First-principles data

r2SCAN+rVV10 run on TaP (tantalum phosphide) (space group I4₁md, #109), +2% [001] uniaxial strain, lateral dimensions fixed finished: calculated E_g = 0.00 eV [lab value: unstrained TaP (I41md): band gap = 0 eV (metallic, no gap)]
AK13 run on zinc manganese tungsten oxide Zn₂MnWO₆ (space group P2₁/c, #14) finished: calculated E_g = 0.60 eV
HSEsol run on WMo3SSe7 (space group Pm) finished: calculated E_g = 1.34 eV
evGW0@r2SCAN run on cesium silver sulfide CsAgS₃ (space group C2/c, #15), -1% (001) biaxial strain finished: calculated E_g = 3.19 eV
TASK run on CsMg₃ZnSbAs₂ (space group Pmm2, #25) finished: calculated E_g = 1.78 eV
LAK run on Mo-Ni compound Mo₂Ni₇ (space group C2/m, #12) finished: calculated E_g = 0.00 eV
LDA run on Y₂CoReCSi₂ (space group Cm, #8), using the Y₂CoMnCSi₂ cell parameters finished: calculated E_g = 0.00 eV
LDA run on Ta-Pd-Al compound TaPd₆Al (space group P4/mmm, #123) finished: calculated E_g = 0.00 eV